Simulation summary

When trigonal SrCd₂Sb₂ (P3̄m1) is calculated with DFT (r2SCAN), the cell volume per atom is 30.9 Å³/atom. Experiment gives it a volume of 30.04 Å³/atom (diffraction). We ran DFT-PBEsol on trigonal TiNbAlC (P3̄m1) and found that its cell volume per atom is 14.0 Å³/atom. We ran LAK on hexagonal Ta₂VN₃ (P6̄) (-1.5% biaxial strain in the (0001) plane) and found that its cell volume per atom is 10.7 Å³/atom. We ran DFT-PBE on TiGeSi (F222) (+0.5% biaxial strain in the (001) plane) and found that its cell volume per atom is 15.3 Å³/atom. We ran DFT-PBEsol on hexagonal Zn₂Sn₃O₈ (P6₃mc) and found that its cell volume per atom is 12.2 Å³/atom. When hexagonal CdIn₂SiO₆ (P6̄m2) is calculated with DFT-PBE, the cell volume per atom is 13.3 Å³/atom. We ran DFT-PBEsol on tetragonal AsGa₂AlSb₄ (P4̄m2) and found that its cell volume per atom is 30.0 Å³/atom. We ran DFT-PBEsol on orthorhombic PtPd₃Ni₂Si₃ (Amm2) and found that its cell volume per atom is 13.0 Å³/atom. When InH2F (P4/mmm) (-1% biaxial strain in the (001) plane) is calculated with PET-MAD-S 1.6 (machine-learned potential), the cell volume per atom is 14.7 Å³/atom. We ran DFT-PBE on triclinic Y₂Ga₂AlInN₆ (P1) (+0.8% biaxial strain in the (001) plane) and found that its cell volume per atom is 14.2 Å³/atom. When orthorhombic BaZnF₄ (barium zinc fluoride) (Cmc2₁) (+0.5% uniaxial strain along [100]) is calculated with DFT-PBEsol, the cell volume per atom is 14.8 Å³/atom. As measured, unstrained BaZnF4 (Cmc21) has a volume of 14.85 Å³/atom (295 K, diffraction). When rhombohedral ordered SnS₀.₅Se₀.₅ (R3̄m) is calculated with DFT-PBEsol, the cell volume per atom is 24.9 Å³/atom. We ran PBE+D3(BJ) on monoclinic NbWS₄ (Cm) (+2.4% biaxial strain in the (100) plane) and found that its cell volume per atom is 18.5 Å³/atom. We ran rigid-ion Morse (force field) on monoclinic BaTiO₃ (barium metatitanate) (Pm) (+0.5% biaxial strain in the (001) plane) (remark: doubtful) and found that its cell volume per atom is 12.9 Å³/atom. When unstrained BaTiO3 (R3m) is measured, the volume is 12.83 Å³/atom (diffraction). We ran PET-OMAD-S (machine-learned potential) on Li3PS2Se2 (Fmm2) (remark: doubtful: it relaxed to a cell whose proportions differ from the given one's by over 8%) and found that its cell volume per atom is 18.6 Å³/atom. When orthorhombic ordered Sn₀.₇₅Si₀.₂₅O₂ (Pmmm) (Pmmm order with 0% unlike pairs) is calculated with rigid-ion Morse (force field), the cell volume per atom is 11.1 Å³/atom. We ran MACE-MPA-0 (machine-learned potential) on ZrCu2Hg (Fm-3m) and found that its cell volume per atom is 16.5 Å³/atom. When Y2O3 (P6/mmm) (started as P-62m) is calculated with DFT-PBE, the cell volume per atom is 18.7 Å³/atom. When Y2O3 (Ia-3) is measured, the volume is 14.81 Å³/atom (diffraction). When orthorhombic Na₂NiO₂ (Immm) (+1% uniaxial strain along [100]) is calculated with DFT-PBEsol, the cell volume per atom is 12.2 Å³/atom. Experimentally, unstrained Na2NiO2 (Cmc21) has a volume of 11.84 Å³/atom (diffraction). When Pb2TiHfO6 (P4/mmm) is calculated with DFT (LDA), the cell volume per atom is 12.7 Å³/atom. We ran DFT (r2SCAN) on body-centered cubic trisilver phosphate and found that its cell volume per atom is 13.6 Å³/atom. In experiments on it, the volume is 13.68 Å³/atom (diffraction). We ran PET-MAD-S 1.6 (machine-learned potential) on monoclinic In₂AlAsSb₂ (C2/m) and found that its cell volume per atom is 26.3 Å³/atom. When trigonal ordered Sn₀.₃₇₅Si₀.₁₂₅Ge₀.₅ (P3m1) is calculated with PBE+SOC, the cell volume per atom is 28.0 Å³/atom. We ran SevenNet-0+D3(BJ) (machine-learned potential) on trigonal Cu₂AlGaO₄ (P3̄m1) and found that its cell volume per atom is 10.5 Å³/atom. We ran DFT-PBEsol on rhombohedral Na₂F₃ (R3̄c) and found that its cell volume per atom is 14.1 Å³/atom. When hexagonal AuCd (P6̄m2) is calculated with CHGNet 0.3.0 (machine-learned potential) (remark: doubtful: it relaxed to a cell whose proportions differ from the given one's by over 8%), the cell volume per atom is 20.3 Å³/atom. In the lab, AuCd (Pm-3m) shows a volume of 18.30 Å³/atom (diffraction). We ran DFT-PBEsol on hexagonal Ni₂In (P6₃/mmc) (at 3 GPa) and found that its cell volume per atom is 13.2 Å³/atom. In experiments on Ni2In (P63/mmc) at ambient pressure, the volume is 12.97 Å³/atom (diffraction). We ran SCAN on hexagonal close-packed palladium (at 4.5 GPa) and found that its cell volume per atom is 14.6 Å³/atom. Experiment gives Pd (Fm-3m) at ambient pressure a volume of 14.75 Å³/atom (diffraction). When trigonal C₅Si (P3m1) (-1.5% biaxial strain in the (0001) plane) is calculated with Tersoff (force field), the cell volume per atom is 8.2 Å³/atom. We ran PET-OMAD-S (machine-learned potential) on tetragonal TiTaN₂ (I4₁/amd) and found that its cell volume per atom is 9.9 Å³/atom. When Sb2O3 (P-421c) is calculated with MACE-MPA-0 (machine-learned potential), the cell volume per atom is 19.3 Å³/atom. Experimentally, Sb2O3 (Fd-3m) has a volume of 17.17 Å³/atom (diffraction). When tetragonal LaMnPS (P4/nmm) is calculated with MACE-MPA-0 (machine-learned potential) (remark: doubtful: it relaxed to a cell whose proportions differ from the given one's by over 8%), the cell volume per atom is 18.5 Å³/atom.